Calculated properties

GGA-PBEsol run on Sr₄AsBr₅ [C2/m, monoclinic] finished: compression modulus = 17 GPa
r2SCAN+rVV10 run on Ti4IrNi3 [R-3m] finished: E_f = -0.52 eV per atom
vdW-DF-cx run on Mo₂AlN [P6₃/mmc, hexagonal], at the lattice parameters of Mo₂CrN finished: average DOS within approximately ±0.2 eV of the Fermi level = 0.884 states/eV per atom
r2SCAN+D3(BJ) run on C₁₆H₁₂N₈S₂ [P1̄, triclinic] (remark: doubtful) finished: electron effective mass m* = 5.49 m_e
BEEF-vdW run on MoO₃ [Cmcm, orthorhombic], +1% axial strain in the [010] direction (remark: doubtful: it relaxed to a cell whose proportions differ from the given one's by over 8%) finished: atomic volume = 14.2 A^3/atom [expt.: unstrained MoO3 (Pnma): volume = 12.69 Å³/atom (diffraction)]
GGA-PBEsol run on Hf₄N₃ [R3̄m, rhombohedral], under biaxial strain of +3% in the (0001) plane, other dimensions fixed finished: average DOS within approximately ±0.2 eV of the Fermi level = 0.381 states/eV per atom, energy difference ΔE with respect to the unstrained lattice = 38.93 meV per atom, avg. in-plane stress (+ = tension) = 15.01 GPa
HSE run on Rb2LiAuH6 [I4/mmm], +1% uniaxial strain along [100] finished: calculated lowest direct band-gap energy E_dir = 3.844 eV
HISS run on C₈H₅ClN₄ [P1̄, triclinic], external pressure of 4.5 GPa finished: electron effective mass m* = 1.06 m_e
GW (G0W0 from HSE06) run on SiSb₄Se₇ [P3̄m1, trigonal] (remark: doubtful) finished: calculated lowest direct band-gap energy E_dir = 0.326 eV
PET-OMat-S (machine-learned potential) run on RuPdSb [F4̄3m, cubic] finished: lowest zone-center optical phonon frequency (negative if imaginary) = 173.7 cm-1
r²SCAN run on Zr6IrBiSb [P-6] finished: average DOS within approximately ±0.4 eV of the Fermi level = 0.746 states/eV per atom
GGA-PBEsol run on BaSrSn₄O₆ [Amm2, orthorhombic] finished: electron effective mass m* = 0.17 m_e